Calculated properties

According to r2SCAN+rVV10, antifluorite K2O has a mean atomic volume of 21 Å^3/atom. Experimentally, K2O (Fm-3m) has a volume of 22.22 Å³/atom (diffraction).
According to hybrid DFT (HSE06), Sr2CaO3 (space group Fddd, No. 70) has a calculated minimum vertical gap between the valence and conduction bands of 4.89 eV.
At the DFT (r2SCAN) level, Ba3SnN (space group P63/mmc, No. 194) shows a formation enthalpy of -0.7 eV atom⁻¹.
At the HSEsol level, MoBe8Sn4Si3As16 (space group I-4, No. 82) shows a calculated E_gap of 1.1 eV.
At the hybrid DFT (HSE06) level, CrSnSbO6 (space group P42nm, No. 102) shows a mean atomic volume of 11 Å^3/atom.
According to r2SCAN+rVV10, the (11-20) surface of ZnSe (space group P63mc, No. 186) has a semilocal electron affinity χ = E_vac − E_C of 4.06 eV and an ionisation potential from a semi-local functional of 5.95 eV. When ZnSe (F-43m) is measured, the electron affinity is 4.09 eV (300 K). When ZnSe (phase not stated) is measured, the ionisation energy is 6.82 eV (photothreshold).
At the DFT (r2SCAN) level, AgNb14O36 (space group Immm, No. 71) shows an elongation of the equilibrium crystal shape of 1.06, a Wulff shape flatness of 1.01, a surface area fraction of the dominant form on the equilibrium crystal shape of 24 %, a weighted surface energy of the Wulff shape of 0.894 J m⁻², a formation energy of a 5 nm nanoparticle of -2.660 eV atom⁻¹ and a Wulff crystal sphericity of 0.91.
At the DFT (r2SCAN) level, the (001) surface of AlCl3 (space group C2/m, No. 12) shows an ionisation energy of 8.2 eV.
At the hybrid DFT (HSE06) level, RuGa3 (space group P42/mnm, No. 136) shows a calculated minimum vertical gap between the valence and conduction bands of 1.23 eV and a calculated band gap with SOC of 0.80 eV.
At the DFT-PBEsol level, the (31-3) surface of Ti8Si (space group C2/m, No. 12) shows a surface formation energy of 2.1 J m⁻².
According to DFT (r2SCAN), Pd2GaTe (space group Pmc21, No. 26) has a shear modulus G of 24 GPa and a modulus of elasticity of 67 GPa.
According to r2SCAN+rVV10, WMo2O8 (space group Cmmm, No. 65) has a mean atomic volume of 13 Å^3/atom.